InGa2N3 (Cm) (+1% biaxial strain in the (100) plane) was studied in PBE, where its largest N–ligand distance in the first coordination shell equals 2.216 Å and its (100) out-of-plane strain equals -0.783 %.
Within LDA, Mo2STe3 (P3m1) (remark: doubtful: the gap is so narrow that the bands may be inverted) is found to have a hole conductivity effective mass (directional harmonic mean) of 1.228 m_e.
Within PBEsol, ordered Ge0.25Si0.75O2 (No. 5) (+1.2% biaxial strain in the (001) plane) is found to have a hole conductivity effective mass (directional harmonic mean) of 2.329 m_e, an E(ε) − E(0) of 0.184 meV/atom and an avg. in-plane stress (+ = tension) of 0.575 GPa.
Within LDA, HfNiSi2 (Pmm2) (at 20 GPa) is found to have a DOS within ~0.4 eV of EF of 0.390 states/eV per atom.
S4VZr (No. 164) was studied in PBE+D3(BJ), where its volume equals 19 Å³/atom.
Within PET-MAD-S 1.6 (machine-learned potential), RhPt (R-3m) is found to have a lowest Γ-point phonon frequency excluding acoustic modes (imaginary reported as negative) of 128.9 cm^-1.
Within PET-OMAD-S (machine-learned potential), FeInNP (No. 25) (+3% biaxial strain in the (001) plane, other dimensions held) is found to have an E(ε) − E(0) of 26.39 meV/atom and an avg. in-plane stress (+ = tension) of 8.689 GPa.
Li2S4ScTa (No. 10) (-3% uniaxial strain along [010]) was studied in PBE, where its largest Li–ligand distance in the first coordination shell equals 2.652 Å and its average transverse strain equals 0.631 %.
trirutile-type Bi2MgO6 was studied in PBE, where its ΔEf equals -1.2 eV per atom.
Nb2MoCo9 (P63mc) was studied in PBE, where its volume equals 12 Å³/atom.
Within PBE, BiLa2Sb (No. 166) (remark: doubtful: it includes the strain energy of another functional's geometry) is found to have a ΔEf of -1.2 eV per atom.
ordered Rb0.5Li0.5TaO3 (No. 155) (at 10 GPa) was studied in PBEsol, where its volume equals 12 Å³/atom.
AgCl6Rb2Sc (No. 123) was studied in PBEsol, where its theoretical bandgap energy equals 1.7 eV.
Within optB88-vdW, Ir4ScY (No. 216) is found to have a DOS within ~0.2 eV of EF of 0.627 states/eV per atom.
Within SevenNet-0+D3(BJ) (machine-learned potential), SeTeW (No. 186) (-1.5% biaxial strain in the (0001) plane) is found to have an E(ε) − E(0) of 5.462 meV/atom and an avg. in-plane stress (+ = tension) of -2.646 GPa.
CaSe2 (No. 139) was studied in HSE06@PBE, where its theoretical bandgap energy equals 0.9 eV.
Pb2ZrSnO6 (Amm2) (-1% biaxial strain in the (100) plane) was studied in r2SCAN, where its volume equals 14 Å³/atom.
AgCu2Ge (No. 6) (-4.5% uniaxial strain along [010], other dimensions held) was studied in r2SCAN (remark: doubtful), where its E(ε) − E(0) equals 18.41 meV/atom.
Mn8SiZr3 (No. 156) (-1.2% uniaxial strain along [0001]) was studied in CHGNet 0.3.0 (machine-learned potential), where its E(ε) − E(0) equals 0.699 meV/atom and its uniaxial stress (tension positive) equals -1.406 GPa.
Within r2SCAN, CdSnO2 (Imma) (remark: doubtful: it includes the strain energy of another functional's geometry) is found to have a ΔEf of -1.2 eV per atom.
Ge4Ni2PdPt (No. 6) (+1.5% biaxial strain in the (001) plane) was studied in MACE-MPA-0 (machine-learned potential), where its volume equals 15 Å³/atom.
In experiments on Al3Zr (I4/mmm), the formation enthalpy is -206 kJ/mol (at 298 K, by solution calorimetry). Within optB86b-vdW, D023 Al3Zr is found to have a ΔEf of -0.5 eV per atom.
In experiments on PbSe (Fm-3m), the electron mass is 0.3 m_e (average weighted mass). Within r2SCAN, B1 PbSe is found to have an electron effective mass of 0.15 m_e.
hcp Cu (No. 194) (-0.8% biaxial strain in the (0001) plane) was studied in GFN1-xTB (tight binding), where its E(ε) − E(0) equals 0.660 meV/atom and its avg. in-plane stress (+ = tension) equals -0.942 GPa.